First-principles data

With r²SCAN, we obtain for pyrochlore Ca₂Os₂O₇ a volume of 12.3 Å³ per atom. When Ca2Os2O7 (Imma) is measured, the volume is 12.22 Å³/atom (diffraction).

With r²SCAN, we obtain for TmAg₄Zn in Cmc2₁ a density of 10.08 g/cm³, an energy above competing phases of 15 meV/atom and a states at Fermi level of 0.46 per eV per atom.